Computed values

Sn (Imma, No. 74); PBE; cell parameter a 5.762 Å; b lattice parameter 6.058 Å; cell length c 3.228 Å; calculated density 6.998 g/cm³; mean NN distance 3.066 Å; shortest interatomic distance 3.066 Å [experiment: Sn (white, tetragonal, I41/amd): density = 7.31 g/cm³ (298 K)]
BP (P-6m2, No. 187); HSE06@PBE; calculated direct band gap 1.244 eV [experiment: BP (F-43m): smallest direct gap = 4.25 eV (film, photo- and electroreflectance)]
TaSnS3Se (Pm), sheet, 2 layers; r2SCAN+D3(BJ) (remark: doubtful); WF 5.40 eV
wurtzite SiC; optB88-vdW (remark: doubtful: it includes the strain energy of another functional's geometry); ΔE_f -0.27 eV atom⁻¹ [experiment: SiC (β, cubic, F-43m): formation enthalpy = -65.3 kJ/mol, or -0.338 eV/atom (298 K)]
Sn5Si3 (P-43m), Al substituting for Si, 1 in 12; PBEsol; calculated HOMO-LUMO gap 0.000 eV
HfSSe (P3m1, No. 156), two-dimensional (2D) nanosheet, thickness of 4 layers; HSE06 (remark: doubtful); ionization potential (IP) 6.23 eV
Janus SnSSe, two-dimensional (2D) nanosheet, thickness of 2 layers; LDA (remark: doubtful); ionization potential (IP) 6.05 eV
In2GaP3 (010) (Imm2, No. 44), 18.2 Å thick layer; rVV10; ionization potential (IP) 5.17 eV
Mg2ZnPd (Fm-3m, No. 225); r²SCAN; calculated band-gap energy 0.00 eV
GeSiO4 (P21, No. 4), neutral F_i, 24-atom supercell, referenced to the pure elements; SevenNet-0 (machine-learned potential); formation energy E_f -0.01 eV
Na8TiSiO8 (P1, No. 1); PBEsol; ΔE_f -2.11 eV atom⁻¹
WMoS4 (Cm, No. 8), two-dimensional (2D) nanosheet, thickness of 2 layers; HSE06@PBE (remark: doubtful); conduction band minimum below the vacuum level 3.61 eV
ZrTiSi2 (P21/m), (100) surface, 15.4 Å film; PET-MAD-S 1.6 (machine-learned potential); E_surf 1.89 J/m2
InAs, (10-10) film, about 8 Å thick; MS2; ionization potential (IP) 5.07 eV
Ni2B (I4/mcm, No. 140); PBE; electronic density of states near the Fermi level (within about 0.2 eV) 0.616 states/eV per atom
RuNi2Si6 (110) (Immm, No. 71), 9.5 Å thick layer; RPBE; WF 4.87 eV